Formula & Symmetry & System & measured & Functional & Remark & Result \\
\hline
DyGa$_{2}$LaNi$_{4}$ & P$\bar{6}$m2 & - & - & DFT (r2SCAN) & - & formation enthalpy -0.44 eV per atom \\
Ag$_{7}$Pd$_{2}$ & I4/mmm & - & - & EAM (force field) & - & elastic stiffness coefficient c$_{44}$ 49.70 GPa; ν$_{H}$ 0.359; polycrystalline P-wave velocity 3.799 km/s; transverse wave speed c$_{T}$ in a polycrystalline solid 1.781 km/s; θ$_{D}$ from elastic constants 234.5 K \\
AlCrGa$_{2}$Rh$_{4}$ & P4/mmm & at a pressure of 12 GPa & - & DFT (PBEsol) & - & a-axis length 4.150 Å; c-axis lattice parameter 5.879 Å; crystal density 10.33 g/cm3; average nearest-neighbor distance 2.538 Å; minimum distance from Al to its nearest neighbors 2.533 Å; maximum first-shell bond length around aluminum 2.533 Å \\
B$_{2}$BaF$_{2}$O$_{3}$ & P31m & lattice fixed to that of PbB$_{2}$O$_{3}$F$_{2}$ & - & SCAN+rVV10 & - & calculated direct band gap 8.532 eV \\
F$_{6}$KRh & R$\bar{3}$ & (10$\bar{1}$0)-plane biaxial strain: -1% & unstrained F6KRh (R-3): a = 7.406, c = 7.271 Å (single crystal, 158 K, single-crystal XRD) & DFT (r2SCAN) & - & c-axis lattice parameter 7.128 Å; crystal density 3.811 g/cm3; average nearest-neighbor distance 1.986 Å; minimum distance from K to its nearest neighbors 2.789 Å; maximum first-shell bond length around potassium 2.922 Å; ε$_{⊥}$ (normal to the (10$\bar{1}$0) plane) 0.755 % \\
F$_{4}$O$_{2}$Rb$_{2}$Te & I4/m & - & - & hybrid DFT (HSE06) & - & calculated VBM–CBM gap 5.38 eV \\
C$_{12}$H$_{14}$N$_{2}$O$_{2}$Te$_{4}$ & P2$_{1}$/c & - & - & r²SCAN+D3(BJ) & - & formation enthalpy -0.07 eV per atom \\
Ba2MnCrO6 & Fm-3m & at 10 GPa & - & DFT (PBEsol) & - & DOS near E$_{F}$ (about ±0.2 eV) 0.764 states/eV per atom; spin polarization near E$_{F}$ 73.40 %; highest spin moment of any atom 2.522 μ_B \\
Zr2TaCu3 & P4/mmm & - & - & r²SCAN+rVV10 & doubtful: the cells may be in different spin or electronic states, so their differences needn't come from the stated change & DOS near E$_{F}$ (about ±0.2 eV) 1.007 states/eV per atom \\
FeNb$_{2}$V$_{3}$ & R$\bar{3}$m & (0001)-plane biaxial strain: -0.8% & - & DFT (PBEsol) & - & DOS near E$_{F}$ (about ±0.2 eV) 0.957 states/eV per atom; strain energy 1.684 meV atom⁻¹; mean in-plane stress σ$_{∥}$ (positive = tensile) -2.248 GPa \\
AlCo$_{2}$Si & Fm$\bar{3}$m & moments aligned ferromagnetically & - & WC & - & DOS near E$_{F}$ (about ±0.4 eV) 0.471 states/eV per atom; spin polarization near E$_{F}$ 14.05 %; highest spin moment of any atom 0.573 μ_B \\
beta-copper(II) pyroarsenate & - & +1.6% strain along the [001] axis, no transverse cell relaxation & - & DFT (PBEsol) & - & DOS near E$_{F}$ (about ±0.4 eV) 0.244 states/eV per atom; spin polarization near E$_{F}$ 1.59 %; highest spin moment of any atom 0.551 μ_B; strain energy 0.841 meV atom⁻¹; axial stress under uniaxial loading (tensile positive) 1.776 GPa \\